Computed values

* HfNbTi2Si4 (Pmmm), at 5 GPa: DFT-PBEsol volume 14.7 Å³/atom
* tetragonal Ir2Pd (No. 139), -1.5% uniaxial strain along [001]: PET-MAD-S 1.6 (machine-learned potential) volume 14.4 Å³/atom
* trigonal AlBSb2 (No. 156): DFT-PBEsol volume 23.3 Å³/atom
* cubic Cl6InK3 (No. 225): DFT (LDA) volume 29.5 Å³/atom; vs observed: Cl6InK3 (P21/c): volume = 27.65 Å³/atom (295 K, diffraction)
* Sr2NCl (R-3m): LAK volume 23.4 Å³/atom; vs observed: volume = 22.81 Å³/atom (diffraction)
* 2H-SnS2 (P-3m1), -0.8% biaxial strain in the (0001) plane: PBE+D3(BJ) volume 22.3 Å³/atom
* orthorhombic GeO8SiSn2 (No. 44): DFT-PBEsol volume 10.4 Å³/atom
* monoclinic ordered Si0.5Ge0.5 (No. 8), at 3 GPa: optB88-vdW volume 22.1 Å³/atom
* tetragonal AlKLuO6Ta (No. 99): MACE-MPA-0 (machine-learned potential) volume 11.8 Å³/atom
* tetragonal CoIn2 (No. 139): DFT-PBE volume 19.2 Å³/atom; vs observed: CoIn2 (Fddd): volume = 18.46 Å³/atom (diffraction)
* cubic SrHfO3 (Pm-3m): DFT-PBEsol volume 13.7 Å³/atom
* monoclinic GeMo2Si5W (No. 8), -1.2% uniaxial strain along [010]: DFT-PBEsol volume 13.5 Å³/atom